Compound & Space group & System & Theory & Remark & Result & measured \\
\hline
MoSi2-type PdZr₂ & - & - & DFT-PBEsol & doubtful & electronic density of states near the Fermi level (within about 0.2 eV) 0.674 states/eV per atom; avg. Fermi velocity vF 4.257 10⁵ m/s & - \\
Mg3HgS4 & P-43m & -0.75% uniaxial strain along [001] & DD-r2SCANH & - & computed lowest direct band-gap energy E_dir 3.537 eV & - \\
ZrFe4Au & F-43m & -1.5% biaxial strain in the (001) plane & DFT-PBEsol & without LO-TO splitting & top zone-centre optical mode 330 cm-1 & - \\
Al₂As₃Ga₂N & Cm & - & DFT (r2SCAN) & - & volume per atom 19.2 Å³/atom & - \\
SrRh2Sn2 & I4/mmm & on the lattice of SrAg2Sn2 & DFT-PBEsol & - & computed VBM–CBM gap 0.00 eV & - \\
TiAgAl & Immm & - & DFT (r2SCAN) & - & electronic density of states near the Fermi level (within about 0.2 eV) 0.892 states/eV per atom; intraband plasma frequency ωp (isotropic average) 3.921 eV; orientationally averaged ρλ figure of merit 11.16 10⁻¹⁶ Ω m² & - \\
magnesium germanium phosphide & P4̄m2 & - & HSE03 & - & computed VBM–CBM gap 0.88 eV & MgGeP2 (sphalerite, F-43m): band gap 2.0 eV \\
MgO₂Zn & R3̄m & uniaxial [0001] strain of +1.6% & DFT-PBEsol & - & volume per atom 9.6 Å³/atom & - \\
Br₃Cl₂IRh₂ & P1 & - & rVV10 & - & mh* (harmonic average over directions) 3.018 m0; Voigt–Reuss–Hill shear modulus 11.35 GPa; VRH Young's modulus 29.54 GPa; ω_max(Γ) of the simulation cell 276.6 cm-1; alloy formation enthalpy from the C2/m parent compounds RhClI₂ and RhClBr₂ 1.783 meV per atom; ν (Hill average) 0.301 & - \\
Cr₃V₂ & I4/mmm & +0.5% (110) biaxial strain & DFT-PBEsol & - & electronic density of states near the Fermi level (within about 0.2 eV) 0.643 states/eV per atom; strain-induced change in total energy 0.685 meV per atom; average in-plane stress (σxx + σyy)/2 (tensile > 0) 1.765 GPa & - \\
In2B4As3Bi3 & P3m1 & - & mBEEF & - & volume per atom 21.8 Å³/atom & - \\
KGaTe2 & I4/mcm & - & hybrid DFT (HSE06) & - & volume per atom 32.9 Å³/atom & - \\
AlNb₂O₈Ti & C222 & - & hybrid DFT (HSE06) & - & volume per atom 11.7 Å³/atom & - \\
Pb₂Y & Cmcm & -0.75% (100) biaxial strain & DFT (r2SCAN) & - & a-axis length 4.552 Å; lattice constant b 16.69 Å; lattice constant c 4.461 Å; mass per unit volume 9.867 g cm⁻³; mean NN distance 3.186 Å; d_min(Y–first shell) 3.226 Å & Pb2Y (Cmcm): a = 4.55, b = 16.46, c = 4.45 Å (diffraction, on the paper's own axes) \\
AlFe₆GaSi₄ & I4/mmm & uniaxial [001] strain of +3% & DFT-PBEsol & - & frequency of the lowest Γ-point optical mode (negative values denote imaginary frequencies) 137.8 cm-1 & - \\
CaMnO₈Se₂ & C2/m & - & r2SCAN+rVV10 & - & CBM effective mass 0.52 m0 & - \\
In₄NP₂Sb & P3m1 & - & hybrid DFT (HSE06) & - & frequency of the lowest Γ-point optical mode (negative values denote imaginary frequencies) 32.48 cm-1 & - \\
GeIrV & F4̄3m & - & PET-OMAD-S (machine-learned potential) & - & B0 189 GPa & - \\
Hg₂Mg₂Se₃Te & P3m1 & - & hybrid DFT (HSE06) & - & computed VBM–CBM gap 0.84 eV & - \\
ScGaAl2N4 & Cmmm & +1.2% uniaxial strain along [100] & TM & - & strain-induced change in total energy 1.559 meV per atom; uniaxial stress σ (positive in tension) 4.541 GPa & - \\
As₂MgSr₂ & Cmc2₁ & - & r2SCAN+D3(BJ) & doubtful: it includes the strain energy of another functional's geometry & E_form -1.29 eV/atom & - \\
magnesium telluride & R3m & under an applied pressure of 0.5 GPa & DFT-PBEsol & - & volume per atom 33.0 Å³/atom & MgTe (P63mc) at ambient pressure: volume 32.42 Å³/atom (diffraction) \\
dihafnium nitride & R3̄m & - & DFT-PBEsol & - & E_form -1.33 eV/atom & - \\
Cu2IrAg & P4/mmm & - & PET-OMAD-S (machine-learned potential) & - & E_form 0.18 eV/atom & - \\
GeSbTe₃ & R3m & uniaxial [11̄00] strain of -0.8% & r2SCAN+rVV10 & - & electronic density of states near the Fermi level (within about 0.2 eV) 0.452 states/eV per atom; strain-induced change in total energy 0.334 meV per atom; uniaxial stress σ (positive in tension) -0.442 GPa & - \\
Ag₂HgSeSiTe₃ & Cm & - & HSEsol+SOC & - & computed lowest direct band-gap energy E_dir 0.601 eV; mh* (harmonic average over directions) 0.157 m0 & - \\
Mg₅SSe₃Te & R3m & - & DFT (LDA) & - & mh* (harmonic average over directions) 0.446 m0 & - \\
K2HOCl & P21/m & -1% uniaxial strain along [001] & hybrid DFT (HSE06) & - & computed VBM–CBM gap 5.53 eV & - \\
MgCd4Te5 & I-4m2 & - & TASK & - & mh* (harmonic average over directions) 0.335 m0 & - \\
NiSiZr & I4/mmm & - & DFT (r2SCAN) & - & E_form -0.87 eV/atom & - \\
BeTe₄Zn₃ & P4̄3m & - & LDA (VWN) & - & computed VBM–CBM gap 1.54 eV & - \\
Y3AlAs4 & R3m & - & SevenNet-0 (machine-learned potential) & without LO-TO splitting & top zone-centre optical mode 272 cm-1 & - \\